{"formula": "BaSrMgP2", "sg": "Cmc21", "xc": "DFT-HSE06", "calculated minimum direct band gap [eV]": 1.83}
{"formula": "K2Ta15O32", "sg": "P-1", "xc": "DFT-r2SCAN", "volume per atom [Å³/atom]": 12.8}
{"formula": "BeSnSb2", "sg": "I-42d", "xc": "Boltzmann equation in r²SCAN+rVV10", "fraction of the phonon thermal conductivity carried by interband tunneling at 300 K (r2SCAN BTE) [%]": 0.40, "max/min LTC anisotropy at 300 K (DFT-r2SCAN + BTE)": 1.14, "κ_lat along the lowest-conductivity axis (T = 300 K, BTE, r²SCAN) [W/(m·K)]": 18.41, "mean fractional phonon linewidth ⟨Γ/ω⟩ at T = 300 K from vdW-corrected r²SCAN [%]": 0.4, "average lattice thermal conductivity at 300 K from the Boltzmann transport equation with r2SCAN [W/(m·K)]": 20.17}
{"formula": "AgPN2", "sg": "I-42d", "xc": "DFT-HSE06", "volume per atom [Å³/atom]": 11.0}
{"formula": "BaGa2GeSe6", "sg": "P1", "xc": "r²SCAN with independent particles and HSE06's gap, where absorption reaches 1 per μm", "E(α = 1 μm⁻¹) [eV]": 2.97}
{"formula": "zinc-blende MgSe", "sg": "F-43m", "xc": "r²SCAN, without spin-orbit coupling, over all directions", "average electron effective mass [m_e]": 0.22}
{"formula": "LiBeBO3", "sg": "P-1", "xc": "PBE0", "volume per atom [Å³/atom]": 8.5, "measured": "volume 8.54 Å³/atom (293 K, diffraction)"}
{"formula": "zincospiroffite (Zn2Te3O8)", "case": "gap: HSE06, wavelength: 589, thickness: 500", "xc": "r²SCAN with independent particles and HSE06's gap, at long wavelengths", "long-wavelength refractive index (IPA)": 2.01, "long-wavelength birefringence in the independent-particle approximation": 0.138}
{"formula": "Bi17W3O33", "sg": "P1", "xc": "r²SCAN+U", "volume per atom [Å³/atom]": 16.1}
{"formula": "α-Sb2Te3", "xc": "r²SCAN+rVV10", "volumetric mass density [g cm⁻³]": 6.33, "formation energy with respect to competing phases [meV atom⁻¹]": -36, "E_coh [eV atom⁻¹]": 2.75, "measured": "density 6.52 g/cm³ (rhombohedral, 298 K), cohesive energy 2.53 eV per atom (heats of formation)"}
{"formula": "La2BiTe", "sg": "R-3m", "xc": "r²SCAN+rVV10", "optical transmission window width above the lowest-energy plasmon [eV]": 0.19, "spectral width of the hyperbolic region [eV]": 0.00, "chroma": 4, "CIELAB L*": 63, "colour coordinate a*": -1, "b* color value (+ yellow, − blue)": -4}
{"formula": "WGe2", "sg": "P6222", "xc": "DFT-r2SCAN", "volumetric mass density [g cm⁻³]": 12.09, "formation energy with respect to competing phases [meV atom⁻¹]": 222, "E_coh [eV atom⁻¹]": 5.02, "DOS at EF [per eV per atom]": 0.21, "measured": "WGe2 (MoSi2 type, I4/mmm): density 12.1 g/cm³ (X-ray density, Ge-rich limit of homogeneity range, X-ray powder diffraction)"}